According to GGA-PBEsol, Ti2HfCN2 (space group Imm2) has a formation energy per atom of -1.63 eV atom⁻¹. According to HSE, Hf1 S1 Se1 (space group P3m1, no. 156) has a calculated E<sub>g</sub>^dir of 2.387 eV. At the RPBE level, PtNiSi2 (space group Pmn21) (+1.5% uniaxial strain along [010]) shows a density of states within about 0.2 eV of the Fermi energy of 0.277 states/eV per atom. At the PET-OMat-S (machine-learned potential) level, Hf2WC3 (space group I4/mmm) shows an elastic tensor component C<sub>44</sub> of 156.9 GPa, a Hill-averaged Poisson ratio of 0.220, a polycrystalline P-wave velocity of 6.042 km s⁻¹, a transverse wave speed c<sub>T</sub> in a polycrystalline solid of 3.622 km s⁻¹ and a θ<sub>D</sub> from elastic constants of 524.9 K. According to MEAM (force field), L11 PtCu ((0001) plane strained biaxially by +0.5%) has a mean atomic volume of 13.9 A^3/atom. According to rVV10, As1 F1 Mo1 (space group R3m, no. 160) (+1.5% [1-100] uniaxial strain) has a calculated energy band gap of 1.08 eV. According to r²SCAN, Br2 H8 N4 Zn1 (space group C2/m, no. 12) ((001) plane strained biaxially by +2%, remaining dimensions unchanged) has a mean distance to the closest neighbouring atom of 1.302 Å, a minimum first-shell distance around Br of 2.534 Å and a largest Br–ligand distance in the first coordination shell of 2.534 Å. At the r2SCAN+D3(BJ) level, chalcopyrite MgSiAs<sub>2</sub> shows an elastic tensor component C<sub>13</sub> of 57.24 GPa, an elastic tensor component C<sub>33</sub> of 78.03 GPa, an elastic tensor component C<sub>44</sub> of 48.38 GPa, a Hill-averaged Poisson ratio of 0.296, a polycrystalline P-wave velocity of 5.532 km s⁻¹ and a transverse wave speed c<sub>T</sub> in a polycrystalline solid of 2.976 km s⁻¹. According to GGA-PBEsol, PtNi3Si4 (space group Pm) (at 5 GPa) has a density of states within about 0.2 eV of the Fermi energy of 0.285 states/eV per atom. According to GGA-PBE, Fe1 Ni1 (space group P4/nmm, no. 129) (relaxed from Cmme) has a density of states within about 0.2 eV of the Fermi energy of 0.891 states/eV per atom, an avg. Fermi velocity v<sub>F</sub> of 3.126 10⁵ m/s, a degree of spin polarisation around E<sub>F</sub> of -45.58 %, a largest atomic spin magnetic moment of 2.540 μB and a ΔE (vs. P4/nmm phase) of -1.44 meV/atom. In experiments on Fe0.5Ni0.5 (alloy, Fm-3m), the ordered moment is 2.6 μB (for Fe, neutron diffraction and magnetometry). At the PET-OMat-S (machine-learned potential) level, As1 Ga1 Nb2 S4 (space group P-3m1, no. 164) shows a wavenumber of the lowest-lying optical phonon at the Brillouin zone centre (negative if imaginary) of -37.89 cm⁻¹. At the PW91 level, galena (PbS) (+3% [110] uniaxial strain) shows a mean atomic volume of 27.2 A^3/atom. In experiments on unstrained PbS (Fm-3m), the volume is 26.15 Å³/atom (diffraction).